DFT (PBEsol) gives B2NP [P-4m2] (remark: without LO-TO splitting) a highest-frequency Γ mode without LO–TO splitting of 906 cm⁻¹. r2SCAN meta-GGA gives ferroelectric LN [R3c] (-2% [1-100] uniaxial strain) (remark: without LO-TO splitting) a highest-frequency Γ mode without LO–TO splitting of 892 cm⁻¹. In experiments on unstrained LiNbO3 (R-3), the highest zone-centre phonon is 738 cm⁻¹ (powder, Raman scattering). GFN1-xTB (tight binding) gives ordered Si0.5Ge0.5 [P3m1] (under uniaxial strain of +1.5% in the [0001] direction, other dimensions fixed) (remark: without LO-TO splitting) a highest-frequency Γ mode without LO–TO splitting of 414 cm⁻¹. Experimentally, Si0.5Ge0.5 (diamond-type random alloy, Fd-3m) has a highest zone-centre phonon of 490 cm⁻¹ (film, 300 K, Raman scattering). MACE-MPA-0 (machine-learned potential) gives AgCu2Al [R3m] (remark: without LO-TO splitting) a highest-frequency Γ mode without LO–TO splitting of 260 cm⁻¹. DFT (PBEsol) gives BaTiO3 [Amm2] (-2.4% biaxial strain in the (001) plane, other dimensions held) (remark: without LO-TO splitting) a highest-frequency Γ mode without LO–TO splitting of 533 cm⁻¹. Experiment gives unstrained BaTiO3 (Amm2) a highest zone-centre phonon of 532 cm⁻¹ (Raman scattering). PBE+D3(BJ) predicts that InTe [Fm-3m] (-2% uniaxial strain along [001]) (remark: without LO-TO splitting) has a highest-frequency Γ mode without LO–TO splitting of 112 cm⁻¹. DFT (PBEsol) predicts that rammelsbergite (nickel diarsenide) (+3.6% [010] uniaxial strain) (remark: without LO-TO splitting) has a highest-frequency Γ mode without LO–TO splitting of 272 cm⁻¹. PET-OMAD-S (machine-learned potential) predicts that CsLaAsCl [R3m] (remark: without LO-TO splitting) has a highest-frequency Γ mode without LO–TO splitting of 169 cm⁻¹.